TiW (space group P2₁/m)
functional: HSE06 hybrid DFT
volume: 16 Å³ per atom

NiPdSi₂ (space group P4/mmm)
functional: DFT (PBEsol)
remark: doubtful: it relaxed to a cell whose proportions differ from the given one's by over 8%
volume: 12 Å³ per atom

PdSn (space group P6₃/mmc)
functional: DFT (PBEsol)
volume: 20 Å³ per atom
observed: PdSn (Pnma): volume 18.74 Å³/atom (diffraction)

Ge₉Sn (space group Imm2)
functional: GFN1-xTB (tight binding)
volume: 25 Å³ per atom

CNbSiTi (space group P6̄m2)
functional: DFT (PBEsol)
volume: 13 Å³ per atom

PtS₆SnTi (space group R3), external pressure of 6 GPa
functional: DFT-LDA
volume: 17 Å³ per atom

orthorhombic molybdenum monoboride, under biaxial strain of +2.4% in the (100) plane
functional: MACE-MPA-0 (machine-learned potential)
volume: 11 Å³ per atom
observed: unstrained MoB (I41/amd): volume 10.23 Å³/atom (diffraction)

Pt2NiPdSi2 (space group P-4m2)
functional: HSE06 hybrid DFT
volume: 13 Å³ per atom

V4CrW (space group P2/m)
functional: mBEEF
volume: 13 Å³ per atom

AgBiF₂S (space group Cmcm)
functional: r2SCAN meta-GGA
volume: 20 Å³ per atom

titanium trialuminide (space group P6₃/mmc)
functional: EAM (force field)
volume: 17 Å³ per atom

potassium acid fluoride (space group R3̄m)
functional: PET-MAD-S 1.6 (machine-learned potential)
volume: 17 Å³ per atom
observed: KHF2 (I4/mcm): volume 13.68 Å³/atom (diffraction)